Calculated properties

According to GGA-PBEsol, Cs$_{2}$LiVI$_{6}$ (P$\bar{3}$m1) (+1% uniaxial strain along [0001]) has a magnetization M of 0.20 μ_B/atom. According to r²SCAN, Tl3MnCl5 (I4/mcm) has an elastic constant C$_{44}$ of 11.88 GPa, a largest atomic spin magnetic moment of 4.386 μ_B, a Hill-averaged Poisson ratio of 0.311, a longitudinal wave speed c$_{L}$ in a polycrystal of 2.412 km/s, a shear sound speed (polycrystalline) of 1.264 km/s and a θ$_{D}$ from the mean sound velocity of 137.2 K. According to EAM (force field), Ta5W2 (C2/m) (-1.5% biaxial strain in the (001) plane) has a cell volume per atom of 17.1 Å³/atom. At the PBEsol+SOC level, ZrFeH (Pmma) shows a magnetization M of 0.32 μ_B/atom. According to GGA-PBEsol, CaLaAuSSe$_{2}$ (Cmcm) has a hole effective mass (harmonic mean over directions) of 0.795 m₀. According to HSE, CaTiN$_{2}$O$_{8}$ (P$\bar{3}$) has a calculated energy band gap of 3.66 eV. At the HSE level, Ga2AlN3 (P3m1) (-2% biaxial strain in the (0001) plane) shows a calculated direct band gap of 3.897 eV, a strain energy of 13.38 meV atom⁻¹ and an average in-plane normal stress (+ tensile, − compressive) of -10.00 GPa. As measured, Ga2AlN3 (alloy, P63mc) has a band gap of 4.09 eV (film, photoluminescence peak). According to DD-PBE0, CGa$_{4}$Cl$_{6}$O (R3m) has a calculated energy band gap of 4.29 eV. According to GGA-PBEsol, MgLu$_{2}$SiSe$_{6}$ (R$\bar{3}$) has a formation energy of -1.13 eV per atom. According to vdW-DF3-opt2, an atomically thin sheet of GaB$_{3}$N$_{2}$P$_{2}$ (remark: doubtful) has a conduction band minimum below the vacuum level of 3.74 eV. According to PBEsol+D3, SbAlCl$_{6}$ (C2/m) (+0.5% biaxial strain in the (010) plane) has a calculated direct band gap of 3.532 eV. According to HSE, BeMn$_{3}$Te$_{4}$ (P$\bar{4}$m2) (+2.25% uniaxial strain along [110]) has a largest atomic spin magnetic moment of 4.472 μ_B.